Simulation summary

Crystal & Space group & Case & measured & Method & Remark & Result \\
\hline
HgMg3Te4 & Amm2 & - & - & HSE06 hybrid DFT & - & calculated electronic band gap 1.70 eV \\
potassium hexafluoroaurate & R-3m, #166 & - & - & r2SCAN meta-GGA & - & ΔE_f -1.69 eV atom⁻¹ \\
rhodium(III) bromide & C2/m, #12 & at a pressure of 4 GPa & - & rVV10 & - & volume 23.9 A^3/atom \\
SnSi5C6 & P31m, #157 & - & - & DFT (PBEsol) & - & effective mass of electrons 0.39 m_e \\
BCl & P4_2/nmc, #137 & at a pressure of 1.5 GPa & BCl (P42/nmc) at ambient pressure: highest zone-centre phonon = 1302 cm⁻¹ (Raman and infrared spectroscopy) & DFT-LDA & without LO-TO splitting & highest Γ-point phonon frequency 1410 cm⁻¹ \\
KInSe2 & P-3m1 & - & - & DFT (PBEsol) & - & hole eff. mass (directional harmonic avg.) 0.562 m_e; Voigt–Reuss–Hill shear modulus 21.28 GPa; Young's modulus (Voigt–Reuss–Hill average) 54.05 GPa; single-crystal elastic constant C11 73.59 GPa; single-crystal elastic constant C12 28.68 GPa \\
MnCo2Al & Fm-3m & - & - & AM05 & - & volume 11.1 A^3/atom \\
Al5Ni4Ti & P4/mmm, #123 & - & - & HSE06 hybrid DFT & - & calculated electronic band gap 0.00 eV \\